Calculations on BiIn31Sn8S32 (R3) with HSEsol yield a computed least direct gap of 1.75 eV and a density of 5.00 g/cm³.

With DFT (r2SCAN), we obtain for KNaB2Te2O10 (C2) a density of 4.85 g/cm³, an energy above competing phases of 170 meV/atom and a cohesive energy of 4.56 eV/atom.

With DD-RSH-CAM with spin-orbit coupling, we obtain for Tl2In2SeS3 (C2/c) a computed band gap of 2.22 eV. Experimentally, it has a band gap of 2.18 eV (layered, TlInS2 structural analog, 300 K, optical transmission and reflection).

With r2SCAN+rVV10, we obtain for LiMgMnIn13GaAs16 (P1) (remark: the magnetic order is undecided) a largest atomic moment of 3.98 μB, a magnetisation of 0.05 T and a size of the spin polarisation at Fermi level of 83 %.

Calculations on the (0001) face of Mo2Ni3Si Laves phase with RPBE yield an adsorption energy of N by RPBE of -0.60 eV, an adsorption energy of O by RPBE of -0.74 eV and an adsorption energy of N less that of O by RPBE of 0.13 eV.

With DFT (r2SCAN), we obtain for CdAl2GeAs4 (I-42m) a computed least direct gap of 1.36 eV.

Calculations on SbF3 (Ama2) with optB86b-vdW yield a density of 4.64 g/cm³ and an energy above competing phases of -102 meV/atom. Experimentally, it has a density of 4.38 g/cm³.

With r2SCAN+rVV10, we obtain for Cs2AuF (Pnma) a bulk modulus of 15 GPa.